WMoGe2Si2 (space group Cmmm), (010) facet, 12.1 Å thick; PBE; electron work function 4.30 eV
Nb6CN2 (space group P312); PBEsol; average DOS within approximately ±0.4 eV of the Fermi level 0.362 states/eV per atom; enthalpy of mixing ΔH_mix from the P-31m end members Nb2N and Nb2C -22.39 meV per atom
epsilon-Cu3Sn (space group Pmmn); PBEsol; mean atomic volume 13.9 A^3/atom; vs lab value: volume = 14.05 Å³/atom (diffraction)
MgZnF4 (space group Cmmm), (100) facet, 13.4 Å thick; PBE0@PBE; calculated bandgap energy 7.41 eV